Computed values

trigonal MgCa2Se3 in P-3m1; r2SCAN meta-GGA; lowest optical phonon at the zone centre (negative if imaginary) 90.40 cm⁻¹; mean electronic relative permittivity 5.347; long-wavelength refractive index (mean over directions) 2.312; birefringence (extraordinary less ordinary index) 0.004
monoclinic ordered CuAlS1.5Te0.5 in C2, +0.75% biaxial strain in the (100) plane; r2SCAN meta-GGA; static dielectric constant 9
orthorhombic ordered Si3Sn0.5Ge1.5C in Fmm2; r2SCAN meta-GGA; mean distance from Sn to its 4 nearest neighbours 2.606 Å
Pt4Rh6LiAu in I4/mmm; MACE-MPA-0 (machine-learned potential) (remark: without LO-TO splitting); highest zone-center phonon 334 cm-1
orthorhombic Ga3Co6Nb2Ta in Immm; MACE-MPA-0 (machine-learned potential); volume 13 Å³/atom
KCl2 in C2/m; DFT (PBEsol); volume 31 Å³/atom
rhombohedral AuNa3Se2 in R-3c; DFT (PBEsol); elastic Debye temperature 181.7 K
RuNiGaMg in Pmmm; HSE06 hybrid DFT; theoretical band gap 0.0 eV
In3GaB2P6 in P3m1; PET-OMat-S+D3(BJ) (machine-learned potential) (remark: without LO-TO splitting); highest zone-center phonon 756 cm-1
orthorhombic Al3TaTi2 in Cmmm; DFT (PBEsol); bulk modulus 135 GPa
orthorhombic ordered Cd0.6Zn0.4Se0.4Te0.6 in Imm2, +2% biaxial strain in the (010) plane; DFT (PBEsol); energy relative to the unstrained cell 5.769 meV/atom; mean in-plane stress, positive in tension 1.581 GPa
cubic Ni7Ir in Fm-3m; DFT (PBEsol); elastic constant C44 154.5 GPa; largest spin moment on one atom 0.808 μB; Poisson's ratio (Hill average) 0.298; longitudinal speed of sound in a polycrystal 5.879 km/s; transverse speed of sound in a polycrystal 3.151 km/s; elastic Debye temperature 471.9 K
cubic BiAuCa2 in Fm-3m, -1.5% biaxial strain in the (001) plane; PET-OMat-S (machine-learned potential) (remark: without LO-TO splitting); highest zone-center phonon 173 cm-1
tetragonal Ag2RuSc2 in I4/mmm; DFT (PBEsol) (remark: without LO-TO splitting); highest zone-center phonon 302 cm-1
rock-salt scandium monoselenide, -2% biaxial strain in the (001) plane; DFT (PBEsol); density of states within about 0.2 eV of the Fermi level 0.560 states/eV per atom; mean Fermi velocity 6.897 10⁵ m/s; energy relative to the unstrained cell 13.14 meV/atom; mean in-plane stress, positive in tension -5.655 GPa
2H-niobium disulfide; GFN1-xTB (tight binding) (remark: doubtful: it relaxed to a cell whose proportions differ from the given one's by over 8%); lowest optical phonon at the zone centre (negative if imaginary) -30.50 cm⁻¹
hexagonal ZrHfCS in P-6m2; PET-OMAD-S (machine-learned potential); shear modulus (Hill average) 111.7 GPa; Young's modulus (Hill average) 273.5 GPa; elastic constant C11 283.6 GPa; elastic constant C12 93.25 GPa; elastic constant C13 105.4 GPa; elastic constant C33 315.6 GPa
trigonal Cr2TiSiC4 in P3m1; DFT (PBEsol); formation energy 0.2 eV/atom
tetragonal SnCu3 in I4/mmm; r2SCAN+rVV10; density of states within about 0.2 eV of the Fermi level 0.218 states/eV per atom
orthorhombic Rh2Ta in Cmmm, -1.6% biaxial strain in the (001) plane; DFT (PBEsol); lowest optical phonon at the zone centre (negative if imaginary) 92.72 cm⁻¹
monoclinic TiZr2S3H3I3 in Cm; DD-r2SCANH; theoretical band gap 2.0 eV
tetragonal CoZr2 in I4/mcm; LAK (remark: doubtful: it includes the strain energy of another functional's geometry); formation energy 0.0 eV/atom [measured: formation enthalpy = -79.19 kJ/mol (298 K, direct synthesis calorimetry)]
rhombohedral ordered AlAs0.75Sb0.25 in R3m, on the lattice of Ga4As3Sb; r2SCAN meta-GGA; lowest optical phonon at the zone centre (negative if imaginary) 51.61 cm⁻¹
monoclinic In2B2AsBi3 in C2; AM05 (remark: doubtful: it includes the strain energy of another functional's geometry); formation energy 0.4 eV/atom